DFT results

1. CsSnF3 in R3c: LDA (remark: doubtful: it includes the strain energy of another functional's geometry) E_f -2.7 eV per atom
2. monoclinic Rb2PdAsP in P21/m, -2.4% biaxial strain in the (001) plane: PBEsol (remark: without LO-TO splitting) highest-frequency Γ mode without LO–TO splitting 401 cm⁻¹
3. orthorhombic LaAuS2 in Pnnm: PET-OMat-S (machine-learned potential) mean atomic volume 26 Å^3/atom
4. hexagonal SrZrSe2 in P63/mmc: PBEsol mean atomic volume 24 Å^3/atom
5. orthorhombic InGa3As2Sb2 in Amm2, at 4 GPa: r²SCAN mean atomic volume 26 Å^3/atom
6. monoclinic Sc2InAlN4 in P2/m: N12 (remark: without LO-TO splitting) highest-frequency Γ mode without LO–TO splitting 681 cm⁻¹
7. trigonal In3Al3PSb5 in P3m1, on the lattice of In3Al3PAs5: HSE06 calculated E_gap 0.4 eV
8. cubic Pd3Rh in Pm-3m, on the lattice of Pd3Ag: PBEsol (remark: doubtful) average Fermi velocity 2.458 10⁵ m/s
9. Hf2ZrTiSe8 in P3m1: r²SCAN+D3(BJ) (remark: without LO-TO splitting) highest-frequency Γ mode without LO–TO splitting 278 cm⁻¹
10. tetragonal YCuOS in P4/nmm: PBEsol harmonic mean of the directional hole effective masses 0.733 m₀, Voigt–Reuss–Hill shear modulus 45.55 GPa, E_VRH 119.0 GPa, single-crystal elastic constant C11 210.9 GPa, single-crystal elastic constant C12 59.33 GPa
11. GaPOSe2S in P1: PBEsol E_f -0.7 eV per atom
12. tetragonal CaLaS2 in P4/mmm: PBEsol lowest zone-center optical phonon frequency (negative if imaginary) 110.1 cm⁻¹, basal-plane ρe-ph at 300 K 12.97 uOhm cm, e-ph resistivity at 300 K (I ∥ c) 14.54 uOhm cm, electron-phonon mass enhancement parameter λ 0.203, 300 K electron mean free path 14.12 nm
13. Al3InN4 in P-43m: r²SCAN density ρ 4.518 g/cc, mean nearest-neighbor separation 1.938 Å, a 4.523 Å, average distance from Al to its 4 nearest neighbors 1.913 Å, average distance from In to its 4 nearest neighbors 2.110 Å
14. davemaoite (calcium metasilicate) in Pm-3m: HSE06 (remark: without LO-TO splitting) highest-frequency Γ mode without LO–TO splitting 741 cm⁻¹
15. rhombohedral SrCaNCl in R-3m: HSE12s calculated E_gap 3.2 eV
16. K2CdSiTe4 in I-42m: PBEsol (remark: doubtful) orientationally averaged electronic relative permittivity εr,∞ 7.351, polarization-averaged long-wavelength refractive index 2.711
17. monoclinic MgCdSnSe2S in Cm: AM05 (remark: doubtful: the gap is so narrow that the bands may be inverted) me* 0.24 m₀
18. CdMnP in P4/nmm: SOGGA mean atomic volume 15 Å^3/atom
19. Ga3AsBi2 in Cmc21: r²SCAN E_f -0.1 eV per atom
20. Ca2AuCu in Fm-3m: r²SCAN (remark: without LO-TO splitting) highest-frequency Γ mode without LO–TO splitting 211 cm⁻¹
21. BC8 silicon, -1% biaxial strain in the (111) plane: LAK mean atomic volume 18 Å^3/atom [lab value: unstrained Si (Ia-3): volume = 18.26 Å³/atom (diffraction)]
22. orthorhombic barium hexafluorozirconate in Cmme, +3% biaxial strain in the (001) plane: PBEsol strain energy 10.04 meV/atom, average in-plane stress (tensile positive) 3.625 GPa
23. tetragonal NaBe4As3 in P4/mmm: MACE-MPA-0+D3(BJ) (machine-learned potential) E_f -0.2 eV per atom
24. cubic BeZn3S4 in P-43m, -0.8% uniaxial strain along [001]: r²SCAN (remark: without LO-TO splitting) highest-frequency Γ mode without LO–TO splitting 492 cm⁻¹